TaNbCN [Imm2] / r2SCAN meta-GGA / average volume per atom 11.1 Å3/atom
Nb₂Pd [Fmmm], (100) plane strained biaxially by -0.5% / r2SCAN meta-GGA / average volume per atom 16.7 Å3/atom
CsKH2I4 [I422] / r2SCAN+D4 / average volume per atom 38.5 Å3/atom
In₄P₂NSb [P3m1] / DFT-LDA / average volume per atom 24.2 Å3/atom
Ta₂Ti₄C₃N₃ [P3m1] / DFT (PBEsol) / average volume per atom 10.0 Å3/atom
Li₂TaBiO₆ [R3] / r2SCAN+rVV10 / average volume per atom 10.9 Å3/atom
Sr₃CuAg₂As₃ [R32], (101̄0) plane strained biaxially by -1% / HSE06 hybrid DFT / average volume per atom 24.2 Å3/atom
kesterite Cu₂CdGeS₄ / r2SCAN meta-GGA / average volume per atom 19.8 Å3/atom [experiment: Cu2CdGeS4 (Pmn21): volume = 19.85 Å³/atom (diffraction)]
SrSnO3 [Pm-3m], at 10 GPa / r2SCAN meta-GGA / average volume per atom 12.7 Å3/atom [experiment: SrSnO3 (Pnma) at ambient pressure: volume = 13.07 Å³/atom (diffraction)]
SnSiGe₂ [R3m], (0001) plane strained biaxially by -1.5% / r2SCAN meta-GGA / average volume per atom 24.3 Å3/atom
Cs₂RbInF₆ [R3̄] / SevenNet-0 (machine-learned potential) / average volume per atom 22.3 Å3/atom
wurtzite BP, (112̄0) plane strained biaxially by +0.75% / HSE06 hybrid DFT / average volume per atom 11.7 Å3/atom [experiment: unstrained BP (F-43m): volume = 11.77 Å³/atom (diffraction)]
In₃Al₂P₂Sb₃ [R3m] / PBEsol0 / average volume per atom 28.0 Å3/atom
Sc2Ni2Ga [Immm] / PET-OMat-S (machine-learned potential) / average volume per atom 16.0 Å3/atom
Ca₂InGaN₂ [P4mm], P = 9 GPa / vdW-DF3-opt1 / average volume per atom 15.3 Å3/atom
CGeSi4 [Cm] / PET-OMat-S (machine-learned potential) / average volume per atom 17.0 Å3/atom
NbW₃ [P4₂/mmc] / vdW-DF3-opt2 / average volume per atom 16.5 Å3/atom
MgSnN₂ [I4̄2d], under uniaxial strain of -1% in the [100] direction / r2SCAN meta-GGA / average volume per atom 13.9 Å3/atom
α-quartz SiO₂ [P3₂21] / DFT (PBEsol) / average volume per atom 12.8 Å3/atom [experiment: volume = 12.57 Å³/atom (diffraction)]
YSc2InN4 [P4/mmm], +1% biaxial strain in the (001) plane / DFT-LDA / average volume per atom 12.3 Å3/atom
Si7C [Pmm2], -2.4% uniaxial strain along [100] / GFN1-xTB (tight binding) / average volume per atom 18.6 Å3/atom
LiInTe2 [P-3m1], at 4 GPa / revTPSS / average volume per atom 24.4 Å3/atom
Ge₅Sn₃ [R3m] / MACE-MPA-0 (machine-learned potential) / average volume per atom 27.5 Å3/atom
TaNb₃AsBi₃ [Pmm2], under uniaxial strain of -2.4% in the [010] direction / HSE06 hybrid DFT / average volume per atom 21.1 Å3/atom
MgSc₂Co₂ [Immm], P = 1.5 GPa / DFT-LDA / average volume per atom 15.4 Å3/atom
BaCuNiGa [R3m] / r2SCAN meta-GGA / average volume per atom 21.9 Å3/atom
HfVF₆ [Fm3̄m] / HSE06 hybrid DFT / average volume per atom 17.0 Å3/atom [experiment: volume = 16.25 Å³/atom (diffraction)]
MoCo4Al3 [P4/mmm] / r2SCAN+rVV10 / average volume per atom 12.0 Å3/atom
cubic YOF [F4̄3m] / B1WC / average volume per atom 12.6 Å3/atom [experiment: YOF (R-3m): volume = 13.10 Å³/atom (diffraction)]
Li₂HgI₄ [P4̄2m] / PET-OMAD-S (machine-learned potential) / average volume per atom 35.1 Å3/atom
alpha-B [R3̄m], (0001) plane strained biaxially by -2.4% / r2SCAN+D4 / average volume per atom 6.8 Å3/atom [experiment: unstrained B (R-3m): volume = 7.32 Å³/atom (diffraction)]
Cd3ZnS3Te [Pm] / rMS-RPBEl / average volume per atom 26.8 Å3/atom